* orthorhombic Nb6WIr [Amm2], neutral antisite tungsten on the iridium sublattice (WIr), 32-atom cell: r²SCAN density of states within about 0.4 eV of the Fermi level 0.775 states/eV per atom
* tetragonal La2Ag4ZnGa3 [P-4m2]: BLYP density of states within about 0.4 eV of the Fermi level 0.667 states/eV per atom
* Zn7S6Te [R3m], neutral S vacancy (site 4 of 6), 42-atom cell, from the pure elements: PBEsol formation energy 3.80 eV
* TaNi4P2 [P42/mnm], (001) surface, 5.2 Å film: r²SCAN+rVV10 work function 4.83 eV
* thortveitite-type Lu2Si2O7, rhodium at the lutetium position (RhLu), 1 in 6: DSH theoretical widest gap near the Fermi level 6.920 eV, theoretical gap between filled and empty levels 6.920 eV [observed: undoped Lu2Si2O7 (C2/m): optical gap = 7.15 eV (10 K, exciton peak in synchrotron VUV luminescence excitation)]
* orthorhombic Nb3Ir5 [Amm2]: PET-OMat-S (machine-learned potential) formation energy -0.52 eV/atom
* monoclinic SrYO4 [C2/m]: PBEsol formation energy -2.41 eV/atom
* tetragonal Pt8In2P [P4/mmm], neutral indium self-interstitial (In_i), 33-atom cell, from the pure elements: r²SCAN+SOC formation energy 2.97 eV
* monoclinic SrZn2F6 [C2/m]: r²SCAN lattice constant a 10.19 Å, lattice constant b 4.010 Å, lattice constant c 7.388 Å
* tetragonal Pd4AgZn5 [P4/mmm], platinum at the silver position (PtAg), 1 in 4: LDA (remark: doubtful: it includes the strain energy of another functional's geometry) substitution energy -1.17 eV
* rhombohedral Tl2InBiBr6 [R3], iodine at the bromine position (IBr) (site 2 of 2), 1 in 18: HSE06 theoretical widest gap near the Fermi level 2.072 eV, theoretical gap between filled and empty levels 2.072 eV
* Hf3Ge2 [P4/mbm]: HSEsol density of states within about 0.4 eV of the Fermi level 0.503 states/eV per atom
* TiCo5 [Cmmm]: MEAM (force field) (remark: doubtful: it relaxed to a cell whose proportions differ from the given one's by over 8%) bulk modulus 193 GPa
* cubic TaNb3C4 [Pm-3m], neutral vacant niobium site (VNb), 32-atom cell, from the pure elements: SevenNet-0 (machine-learned potential) formation energy 3.53 eV
* TiVO4 [Pmma], (001) surface, 9.4 Å film: r²SCAN theoretical band gap 0.00 eV
* tetragonal Ba2AuTe2F2 [P-4m2], bromine at the tellurium position (BrTe), 1 in 8: PBEsol density of states within about 0.4 eV of the Fermi level 0.368 states/eV per atom